Task: estimate the r2SCAN result for thortveitite-type Mg₂As₂O₇ (uniaxially strained by -1% along [010]).
Answer: volume 12 Å^3/atom
In the lab, unstrained Mg2As2O7 (C2/m) shows a volume of 11.77 Å³/atom (diffraction).

Q: What does GFN1-xTB (tight binding) give for Cu₇Ag (space group P-6m2, no. 187) (biaxial ε∥ = -1.5%, (10-10) plane)?
A: The volume is 14 Å^3/atom.

Q: What does SevenNet-l3i5 (machine-learned potential) give for Cu2Al2GeO6 (space group C2/m)?
A: The volume is 11 Å^3/atom.

Task: estimate the r²SCAN+rVV10 result for PbS₂ (space group P6₃mc, no. 186).
Answer: volume 24 Å^3/atom

Task: estimate the PBEsol result for KMnF₃ (space group I4/mcm, no. 140) (uniaxially strained by -3% along [001]) (remark: not the ground state).
Answer: volume 14 Å^3/atom
When unstrained KMnF3 (Pm-3m) is measured, the volume is 14.65 Å³/atom (293 K, diffraction).

Q: What does r2SCAN give for CoPtPdCu (space group F-43m, no. 216)?
A: The volume is 13 Å^3/atom.

Q: What does r2SCAN give for wolframite-type MgWO4 (space group P2/c) (-0.5% biaxial strain in the (001) plane)?
A: The volume is 11 Å^3/atom.
In the lab, unstrained MgWO4 (P2/c) shows a volume of 10.98 Å³/atom (diffraction).

Q: What does r2SCAN give for BaMgAl3 (space group I-4m2)?
A: The volume is 25 Å^3/atom.